formula & symmetry & theory & volume [Å³/atom] & experiment \\
\hline
AgY & Pm-3m & PBEsol & 23.0 & volume = 23.52 Å³/atom (diffraction) \\
cubic Ce & Fm$\bar{3}$m & r2SCAN+SOC & 25.4 & Ce (P63/mmc): volume = 34.38 Å³/atom (diffraction) \\